rock-salt CaTe [Fm-3m] by r²SCAN+rVV10, corrected for spin-orbit coupling => calculated band gap 1.6 eV; vs measured: optical gap = 4.1 eV
zinc-blende BeS [F-43m], on the r2SCAN structure by an optimally tuned hybrid => calculated band gap 4.9 eV; vs measured: band gap = 5.5 eV
ferroelectric LiTaO3 [R3c] by B3LYP => calculated band gap 5.6 eV; vs measured: band gap = 4.7 eV
tetragonal BaTiO3 [P4mm], on the r2SCAN structure by LC-ωPBE => calculated band gap 8.6 eV; vs measured: band gap = 3.2 eV (undoped)
EuBiW2O9 [Pnma] by BLYP => calculated band gap 0.0 eV
defect chalcopyrite ZnIn2Te4 by HSE06 => calculated band gap 1.7 eV; vs measured: band gap = 1.4 eV (roughly, a direct gap, at an unstated temperature, by optical absorption)
lorandite (TlAsS2), on the r2SCAN+rVV10 structure by G₀W₀@PBE => calculated band gap 2.3 eV; vs measured: band gap = 2.25 eV (lorandite, single crystal, polarized optical spectroscopy)
CaSiN2 [Pbca] by revTPSS => calculated band gap 3.5 eV; vs measured: optical gap = 4.16 eV (orthorhombic, powder, diffuse reflection spectrum)